Simulation summary

Calculations on 2H-AlP (at the lattice parameters of GaP) with GW (G0W0@PBE) yield a computed bandgap energy of 2.79 eV. In the lab, unstrained AlP (zincblende, F-43m) shows a band gap of 2.52 eV (300 K, indirect). With revPBE, we obtain for Fe2CoZn [P4/mmm] (at the lattice parameters of Fe2CoAl) a net spin moment of 1.65 Bohr magnetons per atom. With GGA-PBE, we obtain for a sheet of GeSb2Te4 (+2% uniaxial strain along a shortest lattice vector, other dimensions held) a computed bandgap energy of 0.67 eV. With GGA-PBEsol, we obtain for CsCuO [Cmcm] a cell volume per atom of 25.4 Å³/atom. In the lab, it shows a volume of 25.60 Å³/atom (diffraction). Calculations on FeSi-type RuSi with HSE06@PBE yield a computed direct gap Eg,dir of 0.460 eV. In the lab, it shows a band gap of 0.31 eV (activated resistivity). Calculations on CaZrIr6Si4 [P6/mmm] with r²SCAN yield a computed bandgap energy of 0.00 eV. With GGA-PBE, we obtain for zinc-blende GaBi [F-43m] a cell volume per atom of 33.6 Å³/atom. With r²SCAN, we obtain for AgCu2Al3O6 [C2/m] (-1.5% equibiaxial strain in (001)) a computed direct gap Eg,dir of 2.566 eV.